First-principles data

γ-Ba₄Ta₂O₉ in No. 176, ε_biax = +2.4% in the (0001) plane / DFT (PBEsol) / volume: 18 Å³ per atom [experiment: unstrained Ba4Ta2O9 (P63/m): volume = 17.83 Å³/atom (diffraction)]
tetragonal CsP₄F₁₃ in No. 82 / DFT (PBEsol) (remark: doubtful) / volume: 18 Å³ per atom
ThGeSe in I4/mmm / AM05 / volume: 23 Å³ per atom
rhombohedral BaMgSTe in No. 160 / SevenNet-l3i5+D3(BJ) (machine-learned potential) / volume: 28 Å³ per atom
cubic MoSBr in No. 216 / SevenNet-l3i5 (machine-learned potential) / volume: 21 Å³ per atom
orthorhombic GdPt₂Si in No. 62 / PBE+U / volume: 18 Å³ per atom
tetragonal Nb₂W₂Mo in No. 139 / DFT-LDA / volume: 16 Å³ per atom
trigonal ordered In₀.₂₅Ga₀.₇₅Se₀.₅S₀.₅ in No. 156, under an applied pressure of 2 GPa / PBE+D3(BJ) / volume: 23 Å³ per atom
hexagonal Co₄C₂AsCl in No. 187, under an applied pressure of 8 GPa / DFT (PBEsol) / volume: 10 Å³ per atom
Zn3SSe2 in P3m1 / DFT (PBE) / volume: 27 Å³ per atom
monoclinic ordered Sn₀.₂₅Ge₀.₂₅Si₀.₅O₂ in No. 6, ε_biax = +1% in the (010) plane / SevenNet-0 (machine-learned potential) / volume: 10 Å³ per atom
hexagonal ordered Ta₀.₅Nb₀.₅N in No. 187 / DFT (PBEsol) / volume: 10 Å³ per atom
cubic CaGa₅ in No. 216 / DFT (PBE) / volume: 21 Å³ per atom
monoclinic Hf₅Nb₂N₇ in No. 12 / r2SCAN meta-GGA / volume: 11 Å³ per atom
ThNiPb in P-62m / r2SCAN meta-GGA / volume: 23 Å³ per atom
alpha-vanadium(V) oxide in No. 59 / PET-OMAD-S (machine-learned potential) / volume: 13 Å³ per atom [experiment: volume = 12.91 Å³/atom (diffraction)]
zinc-blende indium bismuthide / DFT (PBE) / volume: 40 Å³ per atom [experiment: InBi (P4/nmm): volume = 29.88 Å³/atom (diffraction)]
CrMnO4 in Cmmm, -0.75% uniaxial strain along [100] / PET-OMat-S (machine-learned potential) / volume: 10 Å³ per atom [experiment: unstrained CrMnO4 (Cmcm): volume = 12.84 Å³/atom (298 K, diffraction)]
monoclinic Sr₂Ni₃F₁₀ in No. 12 / PBE+U / volume: 13 Å³ per atom
trigonal Ti₃W₃Al₂C₄ in No. 156 / r2SCAN meta-GGA / volume: 12 Å³ per atom
hexagonal WSn₃Te₈ in No. 187 / rVV10 / volume: 31 Å³ per atom
palladium / DFT (PBE) / volume: 15 Å³ per atom [experiment: volume = 14.71 Å³/atom (diffraction)]
trigonal NbSiC₂ in No. 156, -0.75% [1-100] uniaxial strain / DFT (PBEsol) / volume: 12 Å³ per atom
monoclinic ordered Hf₀.₄Zr₀.₆Se₂ in No. 12, +1.5% [010] uniaxial strain / PET-OMAD-S (machine-learned potential) / volume: 21 Å³ per atom